DFT results

## CoCrF$_{4}$ (space group Cmmm)
DFT-PBE results
calculated band gap: 0.00 eV

## HfPbGeSiO8 (space group P2)
HSEsol results
calculated band gap: 3.13 eV

## Ta$_{3}$Ga (space group Cmmm), using the V$_{3}$Ga cell parameters
revPBE results
calculated band gap: 0.00 eV

## CaSrSn2O6 (space group Amm2)
DFT-PBEsol results
calculated band gap: 1.42 eV

## Ti3Ni5 (space group Im-3m)
DFT-PBE results
calculated band gap: 0.00 eV

## YTaO$_{4}$ (space group P2$_{1}$), +1% (001) biaxial strain
HSE06@PBE results
calculated band gap: 4.97 eV
observed: unstrained YTaO4 (phase not stated): optical gap = 5.0 eV (luminescence excitation spectrum)

## Mn2P2S3Se3 (space group Cm), -1% biaxial strain in the (001) plane
PBE0 results
remark: doubtful: the step to a band edge, which was taken from another method's bands, may not hold here
calculated band gap: 2.97 eV

## NaAgO (space group I4/mmm)
HSE06@PBE results
calculated band gap: 2.38 eV

## wurtzite BeO (space group P6$_{3}$mc), -1.5% [0001] uniaxial strain
HSE06@PBE results
calculated band gap: 9.55 eV
observed: unstrained BeO (P63mc): band gap = 10.6 eV

## CoNi$_{3}$Ge$_{2}$Si$_{2}$ (space group Pm), +0.5% [001] uniaxial strain
DFT-r2SCAN results
calculated band gap: 0.00 eV

## SnSi$_{5}$Ge$_{6}$ (space group Pm), +5.4% [010]/[100] shear strain
DFT-HSE06 results
calculated band gap: 0.49 eV

## CdSiSeTe$_{2}$, 2D sheet, uniaxial ΔL/L$_{0}$ = -0.5% along the in-plane direction orthogonal to a shortest lattice vector
DFT-PBEsol results
calculated band gap: 0.00 eV

## Ge$_{2}$Sb$_{2}$Se$_{2}$Te$_{3}$ (space group Cm), -0.75% (100) biaxial strain
DFT-PBEsol results
calculated band gap: 0.00 eV

## InP, -1.5% [110] uniaxial strain
DFT-PBE results
calculated band gap: 0.61 eV
observed: unstrained InP (F-43m): band gap = 1.34 eV (298 K)

## CdZnAl$_{4}$O$_{8}$ (space group F-43m)
HSE06@PBE results
calculated band gap: 4.75 eV

## TiTaGe$_{2}$ (space group Pmm2), +2% biaxial (100) strain at constant perpendicular cell length
SCAN results
calculated band gap: 0.00 eV

## InGa$_{3}$O$_{6}$ (space group R3), -2.4% (0001) biaxial strain
DFT-r2SCAN results
calculated band gap: 3.07 eV
observed: In0.5Ga1.5O3 (alloy, monoclinic beta-Ga2O3 type (dominant), C2/m): band gap = 4.55 eV (film)

## InAuPdSn (space group P3m1), on the lattice of InAuNiSn
DFT-PBEsol results
calculated band gap: 0.00 eV

## Li$_{2}$InGaO$_{4}$ (space group P-6m2)
HSE03 results
calculated band gap: 3.24 eV

## CoAgRu$_{2}$ (space group P6/mmm)
DFT-PBEsol results
calculated band gap: 0.00 eV

## HfZr$_{3}$O$_{8}$ (space group P-4m2), +1% (001) biaxial strain
DFT-PBEsol results
calculated band gap: 3.87 eV

## WMoS$_{2}$Se$_{2}$ (space group Cm), +0.8% [010] uniaxial strain
HSE06@PBE results
calculated band gap: 1.20 eV
observed: WMoS2Se2 (alloy, P63/mmc): optical gap = 1.74 eV (nanostructure, UV-Vis absorbance)

## Sn$_{4}$S$_{5}$Se$_{3}$ (space group P3m1), -4.5% (0001) biaxial strain
B3LYP results
calculated band gap: 0.93 eV
observed: unstrained SnS1.25Se0.75 (alloy, P-3m1): optical gap = 1.71 eV (300 K, piezoreflectance)

## rutile (TiO$_{2}$), +2.25% (001) biaxial strain
DFT (LDA) results
calculated band gap: 1.93 eV
observed: unstrained TiO2 (rutile, P42/mnm): band gap = 3.0 eV (direct)

## Sr$_{2}$GaVO$_{6}$ (space group Fm-3m), using the Sr$_{2}$InVO$_{6}$ cell parameters
DFT-PBEsol results
calculated band gap: 1.27 eV

## CrOBr, 2D sheet, in-plane strain: +1.5%, biaxial
optB86b-vdW results
calculated band gap: 0.57 eV

## B3 AlP
HSE06@PBE results
calculated band gap: 2.31 eV
observed: band gap = 2.45 eV (300 K, indirect absorption edge)

## willemite-II Si3N4 (space group I-43d)
HSE06@PBE results
calculated band gap: 5.55 eV
observed: Si3N4 (amorphous): band gap = 5.0 eV (stoichiometric)

## Ta$_{5}$Nb (space group P2/m)
r2SCAN+rVV10 results
calculated band gap: 0.00 eV

## NbW$_{2}$MoS$_{8}$ (space group P3m1)
DFT (LDA) results
calculated band gap: 0.00 eV

## GaAlAsSb (space group P3m1)
HSE03 results
calculated band gap: 0.00 eV

## WMoS$_{4}$ (space group Pm), -0.5% (001) biaxial strain
GW (G0W0 from PBE) results
calculated band gap: 1.26 eV
observed: unstrained WMoS4 (alloy, P63/mmc): band gap = 1.4 eV (photoluminescence at ambient conditions)